First-principles data

[BEEF-vdW] RuIrCo [P3m1, #156]: volume = 13.4 Å³/atom
[PBE0-1/3] ordered Mg0.125Zn0.875Se [I-42m, #121]: theoretical band gap = 3.70 eV
[rSCAN] RbBrCl2 [R-3m, #166], -1% isotropic strain within the (0001) plane: theoretical band gap = 2.73 eV
[DFT (PBEsol)] Hg2Zn4S3Se3 [P3m1, #156]: formation energy = -0.52 eV/atom
[CHGNet 0.3.0+D3(BJ) (machine-learned potential)] wolframite indium tantalate, +2% isotropic strain within the (010) plane: volume = 12.5 Å³/atom [experiment: unstrained InTaO4 (P2/c): volume 11.98 Å³/atom (diffraction)]
[vdW-DF2] GaB4As3P2 [R3m, #160]: density of states within about 0.2 eV of the Fermi level = 0.090 states/eV per atom
[HSE06 hybrid DFT] Bi2S3 (bismuth sulfide) [Pccn, #56], +1.6% isotropic strain within the (001) plane: theoretical band gap = 2.49 eV [experiment: unstrained Bi2S3 (orthorhombic, Pnma): band gap 1.3 eV]
[DFT (PBEsol)] Cs2AuBi [Cmcm, #63], +3% isotropic strain within the (001) plane: energy relative to the unstrained cell = 5.532 meV/atom, mean in-plane stress, positive in tension = 0.676 GPa
[r2SCAN meta-GGA] MgMnRu2 [R-3m, #166], under biaxial strain of +3% in the (0001) plane, other dimensions fixed: density of states within about 0.4 eV of the Fermi level = 1.074 states/eV per atom, largest spin moment on one atom = 3.391 μB, energy relative to the unstrained cell = 28.70 meV/atom, mean in-plane stress, positive in tension = 10.16 GPa
[PET-OMat-S (machine-learned potential)] Mo2IrAg2Pt3 [Pmm2, #25]: volume = 15.7 Å³/atom
[r²SCANh] PdSnF6 [R-3m, #166]: volume = 12.9 Å³/atom
[revM11] C4H6N2S2Sn [Pmmn, #59], 3 GPa: theoretical band gap = 10.22 eV
[DFT (PBEsol)] Zr4InBi [Cmmm, #65], +1% isotropic strain within the (100) plane: density of states within about 0.2 eV of the Fermi level = 0.811 states/eV per atom, energy relative to the unstrained cell = 2.432 meV/atom, mean in-plane stress, positive in tension = 1.805 GPa
[HSE06 hybrid DFT] Y2SnGeO7 [Cm, #8]: theoretical band gap = 5.29 eV
[MS-B86bl] MgZn3S3Te [P3m1, #156], +2.25% [0001]/[1-100] shear strain: theoretical smallest direct gap = 0.685 eV
[HSE06 hybrid DFT] YCoAlGa [Cmc2_1, #36]: bulk modulus = 98 GPa
[r2SCAN meta-GGA] CrC (chromium monocarbide) [Fm-3m, #225], -1% isotropic strain within the (001) plane: density of states within about 0.2 eV of the Fermi level = 0.437 states/eV per atom, mean Fermi velocity = 2.802 10⁵ m/s
[BLYP] LaAg5S4 [C2/m, #12]: theoretical band gap = 0.34 eV
[HSE06 hybrid DFT] Cu2HfSSe2 [C2/m, #12], uniaxially strained by -1.2% along [010]: volume = 20.3 Å³/atom
[DFT-LDA] C8H8Br4 [P21/c]: theoretical band gap = 3.08 eV
[HSE06 hybrid DFT] Ba4Ta2O9 [P6_3/m, #176], uniaxially strained by +1.2% along [1-100]: lattice constant a = 6.140 Å, lattice constant c = 16.44 Å, density = 6.580 g/cm³, mean distance to the nearest neighbour = 2.147 Å, shortest distance from Ta to its first shell of neighbours = 1.891 Å, longest distance from Ta to its first shell of neighbours = 1.894 Å [experiment: unstrained Ba4Ta2O9 (P63/m): a = 6.189, c = 16.128 Å (diffraction)]
[PET-OMat-S (machine-learned potential)] Cr2TaMoC4 [Cm, #8]: volume = 9.7 Å³/atom
[r2SCAN meta-GGA] In2BiSe [Imma, #74]: bulk modulus = 51 GPa
[PET-OMat-S (machine-learned potential)] Ni3AuIn2 [P6/mmm, #191], -1.6% isotropic strain within the (0001) plane: energy relative to the unstrained cell = 6.327 meV/atom, mean in-plane stress, positive in tension = -3.881 GPa
[MVS] Cr2MoZn12 [I4/m, #87]: density of states within about 0.4 eV of the Fermi level = 0.393 states/eV per atom, spin polarisation near the Fermi level = -10.76 %, largest spin moment on one atom = 3.752 μB
[HSE06 hybrid DFT] NbAgCu4 [F-43m, #216]: theoretical band gap = 0.00 eV
[HSE06+D3(BJ)] C4H2N2O4 [P2_1/c, #14], 6 GPa: theoretical smallest direct gap = 3.578 eV
[r2SCAN meta-GGA] CsRbLi2Br4 [Imm2, #44]: electron effective mass = 0.39 m_e
[r²SCAN+rVV10] KLiCdO2 [C2/m, #12]: formation energy = -1.55 eV/atom
[AM05] NiAuSn6 [R-3] (remark: doubtful: it includes the strain energy of another functional's geometry): formation energy = -0.08 eV/atom
[r2SCAN meta-GGA] Hf4MoGe3 [I4/mcm, #140]: elastic constant C33 = 282.2 GPa, elastic constant C44 = 46.33 GPa, Poisson's ratio (Hill average) = 0.297, longitudinal speed of sound in a polycrystal = 4.660 km/s, transverse speed of sound in a polycrystal = 2.506 km/s, elastic Debye temperature = 318.5 K
[PBEsol+D3(BJ)] HgAlInS2Te2 [C2, #5]: volume = 27.3 Å³/atom